Formula; Space group; System; Theory; Remark; Result; measured
ZrGa2-type TiAl2; -; -; EAM (force field); -; volume 17.1 A^3/atom; volume 16.09 Å³/atom (diffraction)
rhombohedral NaN3; R-3m; -; GGA-PBEsol; -; "harmonic average of the effective mass of holes over crystal directions 2.232 m_e; C11 34.92 GPa; C12 12.72 GPa; C13 20.43 GPa; C33 95.09 GPa"; -
cubic Al4SbAs3; P-43m; -; GGA-PBEsol; -; "empirically estimated Vickers hardness 5.440 GPa; longitudinal wave velocity of the polycrystalline aggregate 5.449 km s⁻¹; polycrystalline transverse sound velocity 3.055 km s⁻¹; elastic Debye temperature θD 348.8 K"; -
tetragonal LaYS2; P4/mmm; -; PW91; -; DOS within ~0.4 eV of EF 0.502 states/eV per atom; -
LaNi2Si2; I4/mmm; -; rSCAN; -; volume 16.2 A^3/atom; -
rhombohedral Ga2S3; R-3c; -; r2SCAN meta-GGA; -; electron band mass 0.11 m_e; -
trigonal B2NP; P3m1; under uniaxial strain of +2.4% in the [1-100] direction; PET-OMAD-S (machine-learned potential); -; "ΔE vs. the undeformed cell 5.050 meV atom⁻¹; σ_uniaxial (tensile > 0) 7.134 GPa"; -
hexagonal SiC; P-6m2; -; PBEsol on HSE06 bands + spin-orbit coupling; -; "spherically averaged electron mobility μn (300 K) 217.0 cm2/V·s; μn (⊥ c, T = 300 K) 286.3 cm2/V·s; electron mobility along the c axis at 300 K 78.43 cm2/V·s; mean μe in the strained plane at 300 K 286.3 cm2/V·s; electron mobility μe normal to the strain plane at 300 K 78.43 cm2/V·s; hole mobility μh at 300 K (averaged over directions) 63.43 cm2/V·s"; "SiC (4H, P63mc): electron mobility 1000 cm²/(V s) (298 K, undoped), electron mobility 1000 cm²/(V s) (in the basal plane), electron mobility 1000 cm²/(V s) (along c, 298 K, light doping, 1e14 cm-3); SiC (phase not stated): hole mobility 115 cm²/(V s)"
B2NAs; P-4m2; +1% biaxial strain in the (001) plane; GGA-PBEsol; -; elastic Debye temperature θD 913.0 K; -
tetragonal CdZnS2; P-4m2; -1.2% (001) biaxial strain; PBE+D3(BJ); -; volume 22.4 A^3/atom; -
Rb2PtSe2; Immm; -; PET-OMat-S+D3(BJ) (machine-learned potential); -; volume 28.8 A^3/atom; -
cubic Mo3Ag; Pm-3m; -; MACE-MPA-0 (machine-learned potential); -; volume 15.9 A^3/atom; -
tetragonal CdInGaTe4; I-4; -; RPBE; doubtful: it includes the strain energy of another functional's geometry; formation energy referenced to the I-4 phases of CdIn2Te4 and CdGa2Te4 -0.437 meV atom⁻¹; -
pyrite FeS2; Pa-3; -; GGA-PBEsol; -; volume 12.6 A^3/atom; volume 13.24 Å³/atom (diffraction)
hcp Tl; -; 0.5 GPa; r2SCAN meta-GGA; -; ΔV/V0 -1.580 %; -
rhombohedral RbYTe2; R-3m; -; GGA-PBEsol; -; static dielectric constant ε0 13.0; -